Computed values

We ran DFT (r2SCAN) on Ni2 Rh1 Sn1 in P4/mmm, #123 and found that its energy of formation is -0.19 eV per atom. We ran PET-OMat-S (machine-learned potential) on Al1 Ga1 Pd2 in P4/mmm, #123 and found that its bulk modulus is 139 GPa. We ran DFT (r2SCAN) on GaAlB2N4 in R3m (+1% biaxial strain in the (0001) plane) and found that its energy relative to the unstrained cell is 2.691 meV/atom and its mean in-plane stress, positive in tension is 5.533 GPa. We ran evGW0@PBEsol on Hg2 S3 Se3 Zn4 in P3m1, #156 and found that its calculated smallest direct gap is 1.289 eV. We ran WC on I2 K1 Tl1 in R3m, #160 (+1.5% strain applied along the [11-20] axis) and found that its volume is 42.6 Å³ per atom. When S2 Te1 Zn3 in P6$_{3}$mc, #186 is calculated with DFT (r2SCAN), the mean electron mass is 0.17 electron masses. We ran r2SCAN+D3(BJ) on Cu1 Na4 O2 Rb1 Se1 in P4/mmm, #123 (remark: doubtful) and found that its hole mass (harmonic mean over directions) is 1.767 m_e. When Al1 B2 Ga2 P5 in Cm, #8 is calculated with MACE-MPA-0 (machine-learned potential), the volume is 16.8 Å³ per atom. We ran DFT (PBEsol) on Ba1 Co2 O6 in P-31m, #162 and found that its energy of formation is -1.34 eV per atom. We ran DFT (PBEsol) on PbSi6C7 in I-4m2 and found that its elastic constant C33 is 337.0 GPa, its elastic constant C44 is 182.1 GPa, its Poisson's ratio (Hill average) is 0.198, its longitudinal speed of sound in a polycrystal is 9.121 km/s, its transverse speed of sound in a polycrystal is 5.600 km/s and its elastic Debye temperature is 821.2 K. When Pb3 Se1 Sn2 Te4 in I4mm, #107 (pressurized to 3 GPa) is calculated with DFT (PBEsol) (remark: without LO-TO splitting), the top optical phonon is 130 cm⁻¹. We ran rMGGAC on Rb2H2SSe in Pm and found that its mean electron mass is 0.45 electron masses. We ran hybrid DFT (HSE06) on La2 Li1 Na1 S2 Se4 Sr2 in Amm2, #38 (remark: doubtful: it includes the strain energy of another functional's geometry) and found that its energy of mixing from SrLaNaSSe2 and SrLaLiSSe2 in the Cmcm structure is 0.966 meV/atom. When SrCaPBr in R3m (on the lattice of SrCaAsBr) is calculated with DFT (PBEsol), the calculated smallest direct gap is 1.742 eV. When CaN2 in I4/mmm is calculated with DFT (r2SCAN), the bulk modulus is 93 GPa. When it is measured, the bulk modulus is 89 GPa (298 K, synchrotron powder XRD in a diamond-anvil cell). When Cu4 Fe1 S4 in I-42m, #121 is calculated with DFT (PBEsol) (remark: without LO-TO splitting), the top optical phonon is 376 cm⁻¹. We ran PBEsol+SOC on Co4Al3Sn in P4/mmm and found that its calculated band gap is 0.00 eV. We ran DFT (r2SCAN) on Ni3 Si3 Ti2 Zr1 in P3m1, #156 ((0001) biaxial strain, ε$_{∥}$ = +3%, ε$_{⊥}$ = 0) (remark: doubtful) and found that its static permittivity is 26.9. We ran DFT (PBEsol) on Mo2Ru in P4/mmm and found that its volume is 14.8 Å³ per atom. We ran DFT (PBEsol) on Au1 Ba1 Zn2 in R3m, #160 and found that its volume is 24.5 Å³ per atom. When half-Heusler HfIrSb is calculated with hybrid DFT (HSE06), the calculated band gap is 1.72 eV. We ran DFT (r2SCAN) on wurtzite ZnSe in P63mc (+3.6% shear strain between [11-20] and [1-100]) and found that its energy relative to the unstrained cell is 2.780 meV/atom and its shear stress is 1.058 GPa. We ran HSEsol on Li3 Na1 Se2 in P-4m2, #115 and found that its calculated smallest direct gap is 3.800 eV. When Se1 Te3 Zn4 in Pmm2, #25 is calculated with N12, the calculated smallest direct gap is 1.107 eV. When Ag1 S1 Te1 in P1, #1 is calculated with DFT (PBEsol), the density is 5.938 g/cm³, the mean distance to the nearest neighbour is 2.407 Å, the lattice constant a is 6.523 Å, the lattice constant b is 6.684 Å, the lattice constant c is 7.882 Å and the mean distance from S to its nearest neighbour is 2.053 Å. When Ba1 Ca1 Ga4 O8 in Imm2, #44 is calculated with hybrid DFT (HSE06), the calculated band gap is 4.93 eV. When Cs1 Na2 P1 in R-3m, #166 is calculated with PET-MAD-S 1.6 (machine-learned potential), the lowest optical phonon at the zone centre (negative if imaginary) is 39.83 cm⁻¹. When Te2 Zr1 in R-3m, #166 is calculated with r2SCAN+D3(BJ)+SOC, the volume is 31.8 Å³ per atom. When Cd5 Te6 Zn1 in P31m, #157 is calculated with DFT (r2SCAN) (remark: doubtful), the mean electronic relative permittivity is 7.395 and the long-wavelength refractive index (mean over directions) is 2.719. When Pt1 S1 in P4$_{2}$/m, #84 is calculated with TPSSh, the calculated band gap is 0.97 eV. Experimentally, Pt1 S1 (P42/mmc) has an optical gap of 0.8 eV (298 K). We ran hybrid DFT (HSE06) on Cd1 Li1 Na1 S2 Se2 Si1 in P1, #1 and found that its calculated smallest direct gap is 3.173 eV. When Gd1 O3 Sc1 in Pnma, #62 (-1% strain applied along the [001] axis) is calculated with hybrid DFT (HSE06), the net moment is 1.40 μB per atom.